wurtzite CdSe (space group P6₃mc), arsenic dopant on a selenium site, 1-in-18 replacement / optB88-vdW (remark: doubtful) / total magnetization of the cell 0.354 μB / largest atomic spin magnetic moment 0.117 μB
NiCuAl₂ (space group P4/mmm), gold dopant on a copper site, with 12.5% gold / PBEsol (remark: doubtful: the average over energy may be far from the value at the Fermi level itself, and can even change the other way) / electronic density of states near the Fermi level (within about 0.4 eV) 0.240 states/eV per atom
1T-HfSe2 (space group P-3m1), sheet, 1 layer / LDA / cleavage energy Ecl 0.2 J/m^2
ordered Zr₀.₅Ti₀.₅Si (space group Pmc2₁) / SevenNet-l3i5 (machine-learned potential) / lowest optical-branch frequency at the BZ center (negative for an imaginary mode) 134.5 cm^-1
NaFeO₂ (112̄0) (space group R3̄m), 5.7-Å-thick slab / r2SCAN / largest atomic spin magnetic moment 3.783 μB
rutile TiO2 (space group P42/mnm), neutral Ti vacancy, 24-atom cell / WC (remark: doubtful: the moment doesn't fit the electron count, so bands are partly filled on this k-mesh) / total magnetization of the cell 3.657 μB / largest atomic spin magnetic moment 0.284 μB
MgGeTiSnO₆ (space group R3) / PBE / bulk modulus B0 102 GPa
Mg6TeSeO12 (space group R-3) / PBEsol / theoretical density 4.210 g/cm³ / average nearest-neighbor distance ⟨dNN⟩ 1.914 angstrom / a-axis length 8.494 angstrom / c-axis lattice parameter 10.31 angstrom / mean interatomic distance between tellurium and its 6 nearest neighbouring atoms 1.920 angstrom / mean interatomic distance between selenium and its 6 nearest neighbouring atoms 1.819 angstrom
Ta2WMoC4 (space group Amm2), neutral C vacancy (next to 2 Mo, 3 Ta and 1 W), 24-atom cell, from the pure elements / MACE-MPA-0 (machine-learned potential) / ΔEf 1.4 eV
Zr, (0001)-oriented film, roughly 8 angstroms thick / PBE / electronic density of states near the Fermi level (within about 0.2 eV) 1.380 states/eV per atom
Al6P5As (space group P3m1), neutral Al vacancy (site 5 of 6), 36-atom cell / PBEsol (remark: doubtful: the moment doesn't fit the electron count, so bands are partly filled on this k-mesh) / total magnetization of the cell 1.497 μB / largest atomic spin magnetic moment 0.141 μB
ordered Zr₀.₂₅Ti₀.₇₅Si₂ (space group Amm2) / r2SCAN / a-axis length 7.172 angstrom / unit-cell edge length b 3.572 angstrom / c-axis lattice parameter 13.92 angstrom
ordered In₀.₅Ga₀.₅P (space group R3m), cadmium dopant on an indium site (site 1 of 2), 1-in-8 replacement / PW91 (remark: doubtful) / total magnetization of the cell 0.000 μB / largest atomic spin magnetic moment 0.000 μB
FeB-type TiSi (space group Pnma), Sb substituting for Si, 6.25% Sb / AM05 / electronic density of states near the Fermi level (within about 0.4 eV) 0.421 states/eV per atom
NiO, (001)-oriented film, roughly 10 angstroms thick / PBEsol (remark: doubtful) / electronic density of states near the Fermi level (within about 0.2 eV) 1.028 states/eV per atom
ordered Ta₀.₅Nb₀.₅S₄ (space group P422) / PBEsol / highest Γ-point phonon frequency of the simulation cell 379.9 cm^-1
AlInO₃ (101̄0) (space group P6₃/mmc), 8.5-Å-thick slab / r2SCAN / calculated Eg^dir 2.059 eV
HfTiN (100) (space group Cmmm), 3.5-Å-thick slab / PBEsol / surface energy γ 2.3 J/m^2
Zr₄H₇O (space group P4̄3m) / MACE-MPA-0 (machine-learned potential) / formation enthalpy -0.9 eV atom⁻¹
monoclinic HfO₂ (010), 5.2-Å-thick slab / PBEsol / electron affinity χ 1.9 eV; vs measured: HfO2 (phase not stated): electron affinity 2.7 eV
Au3AgIn (space group P3m1), (11-20) surface, 6.9 Å film / LDA (remark: doubtful: it includes the strain energy of another functional's geometry) / surface energy γ 1.2 J/m^2
Li2CdZnP2 (space group R3m), Pd substituting for Zn, under +2% of biaxial strain in the (0001) plane ({111} on the underlying cubic axes), 1 in 4 / r2SCAN+rVV10 (remark: doubtful: it includes the strain energy of another functional's geometry) / substitutional energy 0.9 eV
PbBrI (space group R3m), freestanding sheet, 1 layer thick / vdW-DF-cx (remark: doubtful) / ionisation energy 6.7 eV
B2 RhAl (110), 10.6-Å-thick slab / PBEsol (remark: doubtful: it includes the strain energy of another functional's geometry) / surface energy γ 2.1 J/m^2
L12 MnNi3 (space group Pm-3m), (111) surface, 6.2 Å film / PBE / net magnetic moment μ 1.4 Bohr magnetons per atom
Mn₃Ni₂Si (space group Fd3̄m) / PBEsol / a-axis length 10.51 angstrom; vs measured: a = 10.756 Å (polycrystal, powder X-ray diffraction)
hexagonal WN (112̄0) (space group P6̄m2), 8.5-Å-thick slab / PBE (remark: doubtful: it includes the strain energy of another functional's geometry) / surface energy γ 1.7 J/m^2
ordered Hf₀.₈Zr₀.₂N (space group R3̄m), neutral zirconium antisite on the hafnium site (site 2 of 2), 30 atoms per supercell / PBEsol / avg. 1NN radial relaxation around the defect (+ outward, − inward) 0.036 angstrom / maximum host-atom displacement 0.038 angstrom
TaTiS₂Se₂ (space group C2/m), freestanding sheet, 1 layer thick / PBE / work function φ 5.2 eV
VSi₂, (001)-oriented film, ≈10 Å thick, V → Hf substitution at the outermost V sites / RPBE / electronic density of states near the Fermi level (within about 0.2 eV) 0.598 states/eV per atom
GaAs, (110)-oriented film, ≈10 Å thick, As → P substitution at the outermost As sites / PBEsol / calculated Eg^dir 1.071 eV
AlSnN₂H (space group P6̄m2), neutral aluminum antisite on the tin site, 30 atoms per supercell / PBEsol / avg. 1NN radial relaxation around the defect (+ outward, − inward) -0.101 angstrom / maximum host-atom displacement 0.106 angstrom